DFT results

We ran GW (G₀W₀@r²SCAN) on a vanadium-for-scandium substitution in monoclinic wolframite ScNbO4 (1 of 4 replaced) and found that its calculated widest band gap in the vicinity of the Fermi level is 2.151 eV and its calculated electronic gap between occupied and empty levels is 2.151 eV. Measurements on undoped ScNbO4 (monoclinic wolframite-type, P2/c) find a band gap of 4.8 eV (powder, UV-vis diffuse reflectance).